First-principles data

optB88-vdW gives hexagonal Nb3C2 (space group P63/mmc) (remark: doubtful: it includes the strain energy of another functional's geometry) a ΔHf of -0.41 eV/atom.
PBEsol gives hexagonal BaAgAs (space group P63/mmc) ((10-10) in-plane biaxial strain of +1.5%) a strain energy Es of 3.640 meV/atom and a direction-averaged in-plane stress σip (positive for tension) of 1.430 GPa.
Stillinger-Weber (force field) gives orthorhombic CdHgZnSe3 (space group C2221) a volume per atom of 26.1 Å³/atom.
PBE+D3 gives tetragonal GeSiS4 (space group I-4) (under uniaxial strain of -1.5% in the [001] direction) a calculated lowest direct bandgap of 2.511 eV.
PBE predicts that Li2CdSnS4 (space group Pmn21) (+3% biaxial strain in the (010) plane, other dimensions held) has an electron band mass of 0.27 m₀.
PBE+U gives tetragonal V2SbO5 (space group I41/amd) a ΔHf of -2.01 eV/atom.
PBEsol gives orthorhombic InAl2N3 (space group Cmc21) (under uniaxial strain of -0.75% in the [001] direction) a calculated lowest direct bandgap of 1.537 eV.
LDA gives tetragonal SrCaHf2O6 (space group I-42m) (-3.6% biaxial strain parallel to (001), zero out-of-plane strain) an electron band mass of 1.07 m₀.
Experiment gives CuGaO2 (R-3m) a volume of 11.32 Å³/atom (diffraction). CHGNet 0.3.0 (machine-learned potential) gives 2H-CuGaO2 (space group P63/mmc) a volume per atom of 11.4 Å³/atom.
MACE-MPA-0 (machine-learned potential) predicts that rhombohedral MgTl2N2 (space group R-3m) has a ΔHf of 0.26 eV/atom.
PET-OMat-S (machine-learned potential) predicts that Pb8SSe4Te3 (space group P3m1) has a volume per atom of 39.3 Å³/atom.
PET-OMAD-S (machine-learned potential) predicts that orthorhombic K2GeAs2 (space group Ibam) has a lowest zone-center optical phonon frequency (negative if imaginary) of 61.28 1/cm.
GLLB-SC gives monoclinic SnSi7C8 (space group Pm) a calculated lowest direct bandgap of 2.836 eV.
PET-OMat-S (machine-learned potential) predicts that tetragonal HfZrO4 (hafnium zirconate) (space group P-4m2) ((001) in-plane biaxial strain of +1.5%) (remark: without LO-TO splitting) has a highest phonon wavenumber at q = 0 (without LO–TO splitting) of 617 1/cm.
LDA gives trigonal Ga3AlAs4 (space group P3m1) an electron band mass of 0.04 m₀.
As measured, NaCl (Fm-3m) has a band gap of 8.5 eV. LDA predicts that B1 common salt has a calculated E_gap of 4.99 eV.